Simulation summary

| compound | symmetry | case | functional | remark | result | observed |
|---|---|---|---|---|---|---|
| Nb$_{2}$Os | P$\bar{3}$m1 | on the lattice of V2Os | r2SCAN meta-GGA | - | density of states within about 0.2 eV of the Fermi energy 0.480 states/eV per atom; average Fermi velocity 7.945 10⁵ m/s | - |
| KRuO$_{3}$ | P2$_{1}$/m | - | TASK | - | net spin moment 0.20 Bohr magnetons per atom | - |
| TiAl3-type TaPd$_{3}$ | - | - | r2SCAN meta-GGA | - | V/N 15.2 A^3/atom | volume = 15.01 Å³/atom (diffraction) |
| VS | Pnma | -0.8% uniaxial strain along [100] | SCAN+rVV10 | - | density of states within about 0.2 eV of the Fermi energy 0.853 states/eV per atom | - |
| ordered PbCdS$_{0.5}$Se$_{1.5}$ | Cm | - | B3PW91 | - | computed min. direct gap 1.664 eV | - |
| Sr$_{2}$BiSbO$_{6}$ | R$\bar{3}$ | at 8 GPa | r2SCAN meta-GGA | - | electron effective mass 0.49 m0 | - |
| HfZrN$_{2}$O | I4mm | - | HSE06 hybrid DFT | - | C$_{33}$ 292.7 GPa; C$_{44}$ 21.45 GPa; Poisson's ratio (Voigt–Reuss–Hill average) 0.374; polycrystalline longitudinal elastic wave velocity v$_{l}$ 6.183 km/s; polycrystalline shear wave velocity 2.771 km/s; Debye temperature (elastic) 359.5 K | - |
| LuBiC$_{3}$N$_{6}$ | R3 | +2% biaxial strain in the (0001) plane | HLE16 | doubtful | hole effective mass m$_{h}$* harmonically averaged over directions 2.459 m0 | - |
| ordered Ca$_{2}$AsCl$_{0.5}$I$_{0.5}$ | R3m | R3m order with 10% unlike pairs | MGGAC | - | density of states within about 0.4 eV of the Fermi energy 0.506 states/eV per atom | - |
| HfV$_{5}$ | Cmmm | - | BEEF-vdW | - | computed band-gap energy 0.00 eV | - |
| Cd$_{5}$OS$_{4}$ | I$\bar{4}$m2 | - | HSE06 hybrid DFT | - | computed band-gap energy 1.75 eV | - |
| C$_{14}$H$_{30}$Cl$_{2}$N$_{4}$O$_{8}$ | P1 | at 4 GPa | rVV10 | - | lowest Γ-point phonon frequency excluding acoustic modes (imaginary reported as negative) 44.10 cm^-1 | - |
| D019 WCo3 | P63/mmc | -1.2% biaxial strain in the (0001) plane | HSE06 hybrid DFT | - | net spin moment 0.63 Bohr magnetons per atom | - |
| C$_{2}$H$_{4}$N$_{2}$O$_{2}$ | P2$_{1}$/c | - | rVV10 | - | V/N 8.8 A^3/atom | volume = 9.30 Å³/atom (diffraction) |
| MgIn | C2/m | - | r2SCAN meta-GGA | doubtful | average Fermi velocity 11.59 10⁵ m/s | - |
| CrRu$_{2}$MgZn | Pmmn | +1.5% biaxial strain in the (100) plane | HSEsol | - | density of states within about 0.4 eV of the Fermi energy 0.305 states/eV per atom; strain energy 3.537 meV/atom; average in-plane stress (tensile positive) 2.818 GPa | - |
| C$_{2}$N$_{2}$O$_{6}$S$_{2}$ | C2/c | at 3 GPa | r²SCAN+D3(BJ)-ATM | - | electron effective mass 3.10 m0 | - |
| CdZn$_{6}$Te$_{7}$ | R3m | - | DFT (PBEsol) | - | V/N 28.8 A^3/atom | - |
| MgGe2 | R-3m | - | DFT-LDA | - | density of states within about 0.2 eV of the Fermi energy 0.259 states/eV per atom; average Fermi velocity 8.028 10⁵ m/s; arithmetic mean of the Voigt and Reuss shear moduli 27.69 GPa; Young's modulus E in the Hill approximation 71.33 GPa; C$_{11}$ 100.8 GPa; C$_{12}$ 32.45 GPa | - |
| alpha-ThSi2-type LaSi2 | I41/amd | - | DFT (PBEsol) | - | V/N 21.0 A^3/atom | - |
| K$_{2}$MoF$_{6}$ | P$\bar{3}$m1 | - | MACE-MPA-0 (machine-learned potential) | without LO-TO splitting | highest optical phonon frequency at Γ 539 cm^-1 | - |
| ZrTaNi$_{4}$Te$_{6}$ | Pm | - | r²SCAN+rVV10 | - | ⟨d$_{NN}$⟩ (Ta site, 10-fold coordination) 2.797 Å | - |
| Co$_{3}$Sn$_{2}$Pd$_{2}$Ni | P$\bar{4}$m2 | - | revTPSS | - | density of states within about 0.2 eV of the Fermi energy 1.085 states/eV per atom; spin polarisation near the Fermi level -56.75 %; largest local magnetic moment (spin contribution) 1.465 μ_B | - |
| ScMo$_{2}$AlIn$_{3}$ | Fmm2 | - | r2SCAN meta-GGA | - | density of states within about 0.4 eV of the Fermi energy 0.523 states/eV per atom | - |
| TaCuAl | Imma | - | HISS | - | density of states within about 0.2 eV of the Fermi energy 0.386 states/eV per atom; arithmetic mean of the Voigt and Reuss shear moduli 122.1 GPa; Young's modulus E in the Hill approximation 299.2 GPa; Poisson's ratio (Voigt–Reuss–Hill average) 0.225; polycrystalline longitudinal elastic wave velocity v$_{l}$ 5.737 km/s; polycrystalline shear wave velocity 3.416 km/s | - |
| C$_{6}$H$_{6}$IP | P2$_{1}$/m | at 1 GPa | rVV10 | - | electron effective mass 1.12 m0 | - |
| cadmium aluminate | P2$_{1}$/m | - | r2SCAN meta-GGA | - | shortest Cd nearest-neighbour distance 2.255 Å; largest Cd–ligand distance in the first coordination shell 2.527 Å | - |
| CoNi$_{2}$Ga | P4/mmm | - | SevenNet-l3i5 (machine-learned potential) | - | K$_{0}$ 182 GPa | - |
| Cd$_{5}$ZnS$_{4}$TeSe | Pm | - | MN12-SX | - | computed band-gap energy 1.15 eV | - |
| GeSi$_{5}$ | P3m1 | -1.2% uniaxial strain along [11-20] | DFT (PBEsol) | doubtful: the gap is so narrow that the bands may be crossed or inverted | computed band-gap energy 0.08 eV | - |
| tetragonal BiOBr | P4/nmm | -1.5% biaxial strain in the (001) plane | evGW0@r²SCAN | - | computed band-gap energy 3.71 eV | unstrained BiOBr (P4/nmm): band gap = 2.7 eV |
| Cs2CuBrCl6 | I4/mmm | - | DFT-LDA | doubtful | hole effective mass m$_{h}$* harmonically averaged over directions 0.808 m0 | - |